Simulation summary

* HfSSe (space group P2/m), 2D sheet, layer count 1: HSE06@PBE calculated direct band gap 1.640 eV
* PbSnSTe (space group R3m), (11-20)-oriented surface, thickness t = 6.5 Å: DFT-HSE06 calculated direct band gap 0.853 eV
* ZnSe, (10-10)-oriented slab, thickness t ≈ 14 Å: HSE06@PBE calculated direct band gap 2.658 eV
* zinc-blende Si0.5Ge0.5: PBE0@PBE calculated direct band gap 2.715 eV
* GeSb2Se2Te2 (space group R3m): rev-vdW-DF2 calculated direct band gap 0.346 eV
* orthorhombic tridymite (SiO2) (space group C222_1), (110)-oriented surface, thickness t = 4.4 Å: r2SCAN+D3(BJ) calculated direct band gap 6.268 eV; vs experiment: bulk SiO2 (P42/mnm): optical gap 8.75 eV (single crystal, 290 K, optical absorption threshold)
* YAl2N3 (space group P21/m), (100) surface, 11.1 Å film: HSE06@PBE calculated direct band gap 0.754 eV
* 4H-SiC (space group P63mc), (10-10) surface, 10.7 Å film, hydrogen-capped: HSE06@PBE calculated direct band gap 3.565 eV; vs experiment: bulk SiC (3C, F-43m): smallest direct gap 6.0 eV (298 K)
* SnPt2S2Se4 (space group C2), 2D sheet, layer count 1: DFT-r2SCAN calculated direct band gap 1.990 eV
* Hf2ZrS6 (space group P-31m), 2D sheet, layer count 1: HSE06@PBE calculated direct band gap 2.747 eV
* Pb4SnSe5 (space group I4/mmm), (100)-oriented surface, thickness t = 8.5 Å: DFT-PBE calculated direct band gap 0.858 eV
* 2H-MoTe2 (space group P6_3/mmc), 2D sheet, 3 monolayers: LDA (VWN) calculated direct band gap 1.024 eV; vs experiment: bulk MoTe2 (P63/mmc): smallest direct gap 1.06 eV (spectroscopic ellipsometry)